Simulation summary

Calculations on Sr2SnS3F2 (Pnma) with r2SCAN+D4 yield an E_form of -2.45 eV atom⁻¹.
Calculations on PbFeO(BO3) (No. 62) with DFT (LDA) yield an E_form of -1.88 eV atom⁻¹.
In the lab, Co2FeSi (Fm-3m) shows a formation enthalpy of -154 kJ/mol (powder, 298 K, high-temperature direct synthesis calorimetry). With r2SCAN0, we obtain for Heusler Co2FeSi an E_form of -0.50 eV atom⁻¹.
Calculations on cubic perovskite BaIrO3 with PBE+D3 yield an E_form of -1.54 eV atom⁻¹.
As measured, CsPbI3 (Pnma) has a formation enthalpy of -538.9 kJ/mol (solution calorimetry in DMSO). With BEEF-vdW, we obtain for delta-CsPbI3 an E_form of -1.10 eV atom⁻¹.
Experimentally, SmFeO3 (Pnma) has a formation enthalpy of -1367 kJ/mol (compiled experimental thermochemistry). Calculations on orthoferrite SmFeO3 with B3LYP yield an E_form of -2.81 eV atom⁻¹.
Experiment gives Na2MoO4 (Fd-3m) a formation enthalpy of -1465 kJ/mol (298 K). With B3LYP, we obtain for Na2MoO4 (Fd-3m) an E_form of -2.27 eV atom⁻¹.
Calculations on Cd4P2I3 (No. 61) with HSE06, corrected for spin-orbit coupling yield an E_form of -0.43 eV atom⁻¹.
With r2SCAN+D4, we obtain for CsSbS2 (No. 14) an E_form of -0.87 eV atom⁻¹.
Calculations on YNiGe3 (No. 65) with HSE06+D3 yield an E_form of -0.74 eV atom⁻¹.
Experimentally, IrAl (Pm-3m) has a formation enthalpy of -185 kJ/mol (give or take 0.018, by direct synthesis calorimetry). With MACE-MPA-0 (a learned potential that was trained on PBE), at its own relaxed structure and not DFT's, we obtain for B2 IrAl (Pm-3m) an E_form of -0.96 eV atom⁻¹.
Measurements on AlN (P63mc) find a formation enthalpy of -318 kJ/mol (298.15 K). With r2SCAN+rVV10, we obtain for zinc-blende AlN an E_form of -1.65 eV atom⁻¹.
Calculations on Ba3Ta2Se9 (No. 14) with DFT (LDA) yield an E_form of -1.30 eV atom⁻¹.
Calculations on half-Heusler TiNiSb with rVV10 yield an E_form of -0.40 eV atom⁻¹.
With r2SCAN+rVV10, we obtain for BaCuB2O5 (No. 5) an E_form of -2.44 eV atom⁻¹.
With BLYP, we obtain for Pb5Ge3O11 (No. 143) an E_form of -1.48 eV atom⁻¹.
In the lab, CsNO3 (P31) shows a formation enthalpy of -495 kJ/mol, or -1.03 eV/atom (hexagonal). Calculations on phase II CsNO3 with hybrid DFT (HSE06) yield an E_form of -0.98 eV atom⁻¹.
Experiment gives PrPt (Cmcm) a formation enthalpy of -206.9 kJ/mol (298 K, high temperature calorimetry). With BLYP, we obtain for PrPt (No. 62) an E_form of -1.30 eV atom⁻¹.
Measurements on NaFeO2 (Pna21) find a formation enthalpy of -698.3 kJ/mol (orthorhombic, 298 K). Calculations on NaFeO2 (Pna21) with DFT (r2SCAN) yield an E_form of -1.78 eV atom⁻¹.
Calculations on Na2ZnGe2Se6 (I4/mcm) with AM05 yield an E_form of -0.61 eV atom⁻¹.
Experimentally, CrCl2 (Pnnm) has a formation enthalpy of -406.12 kJ/mol, or -1.403 eV/atom (298 K). With DFT (PBE), we obtain for CrCl2 (No. 58) an E_form of -0.98 eV atom⁻¹.
Calculations on Ba3Tb2P4S16 (Pbcn) with HSE06+D3 yield an E_form of -1.40 eV atom⁻¹.
Calculations on CsLu7Se11 (No. 64) with LAK yield an E_form of -1.99 eV atom⁻¹.
Measurements on CsF (Fm-3m) find a formation enthalpy of -554.8 kJ/mol (298 K, thermochemical table). With revTPSS, we obtain for rock-salt CsF an E_form of -2.61 eV atom⁻¹.
In experiments on Mg2Cu (Fddd), the formation enthalpy is -29.5 kJ/mol (orthorhombic, 298 K). With rVV10, we obtain for Mg2Cu (No. 70) an E_form of -0.11 eV atom⁻¹.
Experiment gives Pd3Pb (Pm-3m) a formation enthalpy of -118.4 kJ/mol (high-temperature direct synthesis calorimetry). With RPBE, we obtain for Pd3Pb (Pm-3m) an E_form of -0.28 eV atom⁻¹.
Experimentally, Na2O (Fm-3m) has a formation enthalpy of -418 kJ/mol (C1 (antifluorite), 298 K). With vdW-DF3-opt2, we obtain for antifluorite Na2O an E_form of -1.35 eV atom⁻¹.
Experiment gives Be2C (Fm-3m) a formation enthalpy of -117 kJ/mol (298 K, solution calorimetry in hydrochloric acid). With revPBE+D3, we obtain for Be2C (Fm-3m) an E_form of -0.27 eV atom⁻¹.
Measurements on CoAl (Pm-3m) find a formation enthalpy of -26.4 kcal/mol, or -0.572 eV/atom (CsCl type). Calculations on B2 CoAl (No. 221) with RPBE yield an E_form of -0.56 eV atom⁻¹.
When NaH3Se2O6 (P21/c) is measured, the formation enthalpy is -1.1372 eV/atom (single crystal, 298.15 K, solution/reaction calorimetry). With hybrid DFT (HSE06), we obtain for NaH3Se2O6 (No. 14) an E_form of -1.03 eV atom⁻¹.
As measured, ScPd (Pm-3m) has a formation enthalpy of -178 kJ/mol, or -0.925 eV per atom (give or take 0.023, by direct synthesis calorimetry). With PET-OMat (a learned potential that was trained on PBE), at its own relaxed structure and not DFT's, we obtain for B2 ScPd an E_form of -0.89 eV atom⁻¹.
When LiCoO2 (R-3m) is measured, the formation enthalpy is -678.1 kJ/mol, or -1.757 eV/atom (powder, 298 K, high-temperature oxide melt drop solution calorimetry). With vdW-DF3-opt2, we obtain for layered LiCoO2 an E_form of -1.68 eV atom⁻¹.